TaMo3N4 (space group P-6m2), Ti substituting for Ta, 1 in 4
functional: PET-MAD-S 1.6 (machine-learned potential)
substitution energy E_sub: -1.5 eV

Sr2TiSnO6 (space group I4/m), (100) surface, 5.7 Å film
functional: DFT (PBE)
mean nearest-neighbour distance: 2.026 angstrom
distance between the top and bottom atomic planes of the slab: 4.827 angstrom
minimum interatomic distance: 1.764 angstrom

InPdSn (space group P3m1)
functional: DFT (PBE)
lattice constant a: 3.430 angstrom
c: 6.510 angstrom
ρ: 8.510 g/cm³
mean nearest-neighbour distance: 2.771 angstrom
minimum interatomic distance: 2.754 angstrom

Al₅Ga₂InN₈ (space group P4̄2m), neutral Ga on the Al site (Ga_Al) (site 2 of 2), 32-atom cell, chemical potentials of the pure elements
functional: DFT-LDA
remark: doubtful: it includes the strain energy of another functional's geometry
E_f: 1.8 eV

CdPbTe₂ (space group R3m)
functional: HSE06@PBE
calculated Eg: 0.9 eV

AlAsGa₂Sb₂(100) slab (space group Imm2), 4.3 Å thick layer
functional: PBEsol+D3(BJ)
calculated lowest direct bandgap: 0.813 eV

rock-salt sodium bromide (space group Fm3̄m)
functional: r2SCAN meta-GGA
atomic volume: 26 Å³ per atom
lab value: volume 26.65 Å³/atom (305 K, diffraction)

HfN₂Zr (space group P3̄m1)
functional: SCAN
mean density of states in a window of roughly ±0.4 eV centred on EF: 0.235 states/eV per atom

AlHf₂NbO₈ (space group I4̄)
functional: r2SCAN meta-GGA
ΔHf: -3.5 eV per atom

InNa₅Se₄ (space group P2₁/m)
functional: DFT (PBEsol)
mean interatomic distance between selenium and its 6 nearest neighbouring atoms: 2.895 angstrom

Li2TaNbS6 (space group R3)
functional: PET-OMat-S (machine-learned potential)
ΔHf: -1.0 eV per atom

Cr₂N₅Ti₃(100) slab (space group C2/m), 17.0 Å thick layer
functional: r2SCAN meta-GGA
net magnetic moment μ: 0.3 Bohr magnetons per atom

GeH (space group P-3m1), sheet, 1 layer
functional: r2SCAN+rVV10
CBM effective mass: 0.07 m₀

AlGa₂In₃N₆ (space group P31m), neutral Ga on the In site (Ga_In), 36-atom cell, chemical potentials of the pure elements
functional: DFT-LDA
E_f: -1.4 eV

Br₃F₃Sc₂, Te on the Br site (Te_Br) in a sheet, substituted fraction x = 1/12
functional: HSE03
calculated widest band gap in the vicinity of the Fermi level: 1.649 eV
calculated gap between the highest occupied and lowest unoccupied levels: 1.474 eV
total spin magnetic moment of the cell: 1 Bohr magnetons
maximum local spin moment: 0.471 Bohr magnetons

Al₂As₂GaP(010) slab (space group Imm2), 6.0 Å thick layer
functional: PBE+D3(BJ)
conduction band minimum below the vacuum level: 4.9 eV

palladium (Pd), thin film exposing the (101̄0) face, t ≈ 9 Å, outermost Pd atoms replaced with Ru
functional: DFT (PBEsol)
calculated Eg: 0.0 eV

t-zirconia(100) slab, 7.2 Å thick layer
functional: DFT-LDA
conduction band minimum below the vacuum level: 2.8 eV
lab value: ZrO2 (phase not stated): electron affinity 2.4 eV

O₂Ti₃(101̄1) slab (space group R3̄c), 6.3 Å thick layer
functional: DFT (PBEsol)
γ_surf: 2.0 J m-2

Bi₂Sb₄Se₆Te₃ (space group C2/m)
functional: PBEsol+D3(BJ)
remark: doubtful: the gap is so narrow that the bands may be inverted
CBM effective mass: 0.11 m₀

white tin (tin), (101) slab, 14.2 Å thick layer
functional: DFT (PBE)
mean density of states in a window of roughly ±0.2 eV centred on EF: 0.488 states/eV per atom

manganese arsenide (MnAs) (space group Pnma), (100) slab, 8.1 Å thick layer
functional: DFT (PBEsol)
mean nearest-neighbour distance: 2.410 angstrom
distance between the top and bottom atomic planes of the slab: 8.028 angstrom
minimum interatomic distance: 2.372 angstrom

Pt₄STe₇ (space group P3), Br on the Te site (Br_Te) (site 2 of 3), substituted fraction x = 1/21
functional: optB88-vdW
mean density of states in a window of roughly ±0.4 eV centred on EF: 0.390 states/eV per atom

InGaAsSb (space group P3m1), S substituting for As, 1 in 9
functional: DFT (PBE)
mean density of states in a window of roughly ±0.4 eV centred on EF: 0.142 states/eV per atom